Simulation summary

Crystal  Space group  Case  Method  Remark  Calculated band gap [eV]  experiment
monoclinic Sn3Se4Te2  C2/m  at a pressure of 1.5 GPa  GGA-PBE  -  0.00  -
mullite-type Bi2Al4O9  -  -  PBE0@PBE  -  4.72  -
rhombohedral GaAlAsSb  R3m  +1.5% (0001) biaxial strain  HSE06@PBE  -  0.91  -
tetragonal K2Si2O5  I4_1/a  -  GGA-PBEsol  -  4.50  -
B2 RuAl  Pm-3m  +2% biaxial strain in the (111) plane  GGA-PBEsol  -  0.00  unstrained RuAl (Pm-3m): band gap = 0 eV (metallic, no gap)
hexagonal Ge3C2Si  P6_3/mmc  -  LDA  -  0.00  -
NiAs-type TiAs  -  +1.6% (0001) biaxial strain  GGA-PBEsol  -  0.00  -
LaB3O6  C2/c  -  r²SCAN  -  5.70  -
monoclinic SbAl5P3As3  Cm  -  LDA  -  0.36  -
monoclinic HfW2TiO8  Pm  -2% uniaxial deformation along [010]  GGA-PBEsol  -  0.00  -
SnGeBi2Te5  P1  P1 order with 56% unlike pairs  HSE06  doubtful: the k-points may have missed a band edge, or a crossing of bands  0.57  -
trigonal GaAl2As3  P3m1  -  GGA-PBE  -  1.17  -
monoclinic Al3B4N7  Cm  at a pressure of 6 GPa  rVV10  -  2.57  -
rhombohedral PbMnI4  R-3m  -  PBE+D3(BJ)  -  1.33  -
Bi2Sb2Se3Te3  Cm  -2% uniaxial strain along [010]  HSE06@PBE  -  0.43  -
cubic Cs2NiF6  Fm-3m  -  HSE06  -  4.26  -
w-BN  P6_3mc  -0.8% (11-20) biaxial strain  GGA-PBE  -  5.24  unstrained BN (phase not stated): band gap = 6.0 eV
rhombohedral SrAl2HfO6  R32  -  r²SCAN  -  4.32  -
hexagonal MgZn2O3  P6_3mc  -  rSCAN  -  1.90  MgZn2O3 (alloy, P63mc): band gap = 3.99 eV (film, optical transmission)
tetragonal LaRh2Ge2  I4/mmm  -  GGA-PBEsol  -  0.00  -
WMoS2Se2  P-6m2  +1% uniaxial strain along [1-100]  HSE06@PBE  -  0.92  WMoS2Se2 (alloy, P63/mmc): optical gap = 1.74 eV (nanostructure, UV-Vis absorbance)
orthorhombic MoSeTe  Amm2  -  GW (G₀W₀@PBE)  -  0.96  -
trigonal In4Se3S  P3m1  -  PBE0@PBE  -  1.83  -
ThGeS  I4/mmm  -  r²SCAN  -  0.00  -